Simulation summary

## GaBiTeSe (Cm)
SG4 results
average volume per atom: 26.8 Å³ per atom

## SnSi (Amm2)
GGA-PBEsol results
max. Γ phonon freq. (computed cell): 432.9 cm^-1

## GeSi$_{7}$ (P$\bar{4}$m2)
GGA-PBEsol results
average volume per atom: 20.3 Å³ per atom

## In$_{3}$Al$_{2}$P$_{5}$ (I$\bar{4}$m2)
B3PW91 results
calculated E$_{g}$^dir: 2.423 eV
observed: In3Al2P5 (alloy, P63mc): band gap = 2.23 eV (nanostructure, 300 K, photoluminescence)

## Zn$_{5}$S$_{2}$Te$_{3}$ (Imm2)
GGA-PBEsol results
bulk modulus B$_{0}$: 58 GPa

## TiSi$_{3}$C$_{4}$ (P3m1)
DFT-LDA results
average volume per atom: 10.8 Å³ per atom

## IrCu$_{3}$ (Pmm2)
AM05 results
average volume per atom: 12.2 Å³ per atom

## Hf$_{3}$STe$_{3}$Se$_{2}$ (P1)
rVV10 results
ΔH$_{f}$: -1.08 eV per atom

## Na2SnZrSe3S (Pm)
HSE results
harmonic average of the effective mass of holes over crystal directions: 0.296 m0
excess enthalpy over a mechanical mixture of P2/m Na$_{2}$SnZrSe$_{4}$ and P2/m Na$_{2}$SnZrS$_{4}$: 1.746 meV/atom

## Ti4InAl (P-6m2)
GGA-PBEsol results
remark: doubtful
phonon-limited in-plane resistivity ρ$_{ab}$ at 300 K: 198.2 μΩ·cm
phonon resistivity ρ$_{ph}$ parallel to c at T = 300 K: 106.6 μΩ·cm
e-ph coupling constant: 1.106
electronic mean free path at T = 300 K: 1.212 nm

## HgZn3S3Se (R3m)
BEEF-vdW results
bulk modulus B$_{0}$: 57 GPa

## W$_{2}$Ti$_{2}$S$_{7}$Se (P3m1)
HSE06+D3(BJ) results
average volume per atom: 17.6 Å³ per atom

## HfSi3C4 (Amm2)
HSE results
calculated band gap: 1.94 eV

## wurtzite-kesterite Ag$_{2}$ZnSnS$_{4}$
AK13 results
electron effective mass m*: 0.34 m0

## RuPdNi2 (P4/mmm), on the lattice of MnPdNi2
GGA-PBEsol results
net magnetic moment μ: 0.00 Bohr magnetons per atom

## WTaAl$_{6}$ (C2/m)
PET-OMAD-S (machine-learned potential) results
average volume per atom: 15.2 Å³ per atom

## Ca$_{6}$Mg$_{2}$O (Fm$\bar{3}$m)
r²SCAN results
remark: without LO-TO splitting
highest phonon wavenumber at q = 0 (without LO–TO splitting): 256 cm^-1

## NaLi$_{2}$Lu$_{3}$S$_{6}$ (C2/m)
PET-OMat-S (machine-learned potential) results
bulk modulus B$_{0}$: 52 GPa

## CaSc$_{2}$Rh$_{3}$ (P4/mmm)
PET-OMat-S (machine-learned potential) results
stiffness matrix element C44: 41.54 GPa
Hill-averaged Poisson ratio: 0.301
polycrystalline P-wave velocity: 4.896 km/s
transverse sound velocity v$_{t}$ of the polycrystalline aggregate: 2.611 km/s
Debye characteristic temperature from elastic data: 331.9 K

## KHS (I4/m)
GGA-PBEsol results
calculated E$_{g}$^dir: 3.340 eV

## SrPtPdZn (R3m)
r²SCAN results
density of states within about 0.2 eV of the Fermi energy: 0.308 states/eV per atom
⟨v$_{F}$⟩: 7.097 10⁵ m/s

## CuAg (P$\bar{3}$m1)
r²SCAN results
ρ: 9.748 g/cm3
mean nearest-neighbor separation: 2.605 Å
unit cell dimension a: 2.766 Å
c-axis length: 8.816 Å
avg. NN distance at the Cu site (12 neighbors): 2.685 Å
observed: CuAg (amorphous): density = 9.75 g/cm³ (metallic glass)

## Mg$_{2}$STe (R3m)
PET-OMat-S (machine-learned potential) results
structural energy difference relative to the P3m1 form: 6.48 meV/atom

## InGa$_{4}$Al$_{3}$As$_{8}$ (R3m)
HSE results
ΔH$_{f}$: -0.50 eV per atom